Simulation summary

r²SCAN+rVV10 predicts that Cu2ZnMn3O8 [R-3m, rhombohedral] has a site magnetic moment (max.) of 2.65 μB, a spontaneous magnetization of 0.75 T and an energetic preference for ferromagnetism over the lowest-lying alternative ordering of 2.4 meV per magnetic atom.
r²SCAN+rVV10 predicts that K2LaBiSe4 [P2/m, monoclinic] has a volume of 30.9 Å3/atom.
r2SCAN gives CaB2C4 [Amm2, orthorhombic] a formation energy per atom of -0.32 eV/atom.
PBE gives Li5Fe2Cr3O10 [C2/m, monoclinic] a ρ of 4.36 g/cm³, a signed distance to the hull of all other phases (positive above) of 19 meV/atom and a cohesive energy per atom of 4.93 eV/atom.
r²SCAN+rVV10 gives MnP-type FeS [Pnma] a site magnetic moment (max.) of 3.16 μB, a spontaneous magnetization of 0.00 T, an abs((N_↑ − N_↓)/(N_↑ + N_↓)) at E_F of 0.0 % and an energetic preference for ferromagnetism over the lowest-lying alternative ordering of -199 meV per magnetic atom. Measurements on FeS (hexagonal) find an ordered moment of 4 μB (for Fe, neutron diffraction).
r2SCAN gives FeTiMoSe4 [Cm] a volume of 19.9 Å3/atom.
rev-vdW-DF2 gives rhombohedral Bi2Se3 [R-3m] a volume of 29.1 Å3/atom. In the lab, it shows a volume of 28.38 Å³/atom (diffraction).
r²SCAN+U predicts that Na2CoGeO4 [P2/c, monoclinic] has a net magnetic moment μ of 0.00 μB per atom.
PBE gives Na2Gd3F11 [P1, triclinic] a volume of 14.4 Å3/atom.
r2SCAN gives TlBiF6 [Amm2, orthorhombic] a bulk elastic modulus of 105 GPa.
r2SCAN gives SrEuRu4P4 [P4/mmm] a ρ of 7.10 g/cm³, a signed distance to the hull of all other phases (positive above) of 2 meV/atom, a cohesive energy per atom of 5.33 eV/atom and a Fermi-level density of states of 0.34 per eV per atom.
HSE06+D3 gives lutetium oxychloride [R-3m, rhombohedral] a calculated E_g (direct) of 6.33 eV, a ρ of 7.04 g/cm³ and a signed distance to the hull of all other phases (positive above) of -101 meV/atom.
r²SCAN+rVV10 predicts that LuThBi [I4/mmm, tetragonal] has a volume of 29.5 Å3/atom.
r2SCAN gives Na2Co2O5 [Ccc2, orthorhombic] a volume of 15.9 Å3/atom.
PBE gives HfTi3Mo2 [Imm2, orthorhombic] a formation energy per atom of -0.01 eV/atom.
PBE predicts that LuSF [Cmcm, orthorhombic] has a calculated bandgap of 3.21 eV.
r2SCAN predicts that MoCrReB6 [P3m1, trigonal] has a shear elastic modulus of 254 GPa and an elastic modulus (E) of 598 GPa.
PBE gives Ti5MnFe4Pt2 [P4/mmm] a site magnetic moment (max.) of 3.88 μB, a spontaneous magnetization of 0.00 T, an abs((N_↑ − N_↓)/(N_↑ + N_↓)) at E_F of 0.0 % and an energetic preference for ferromagnetism over the lowest-lying alternative ordering of -134 meV per magnetic atom.
r2SCAN gives PrAu4Zn [R3m, rhombohedral] (remark: 4f moments left out) a net magnetic moment μ of 0.00 μB per atom.
r²SCAN+rVV10 predicts that CuBP2Se6 [P1] has a formation energy per atom of -0.08 eV/atom.
r2SCAN gives lithium tetracyanoborate [P-43m, cubic] a ρ of 1.22 g/cm³, a signed distance to the hull of all other phases (positive above) of 442 meV/atom and a cohesive energy per atom of 5.77 eV/atom. Measurements on it find a density of 1.228 g/cm³ (cubic, calculated from X-ray cell).
r2SCAN predicts that tantala [C2, monoclinic] has a formation energy per atom of -2.68 eV/atom. As measured, Ta2O5 (phase not stated) has a formation enthalpy of -2099.6 kJ/mol.
r2SCAN gives germania [P6_3mc, hexagonal] a volume of 21.8 Å3/atom. As measured, GeO2 (P42/mnm) has a volume of 9.26 Å³/atom (diffraction).
r2SCAN predicts that CuAu3S2 [R-3m, rhombohedral] has a net magnetic moment μ of 0.00 μB per atom.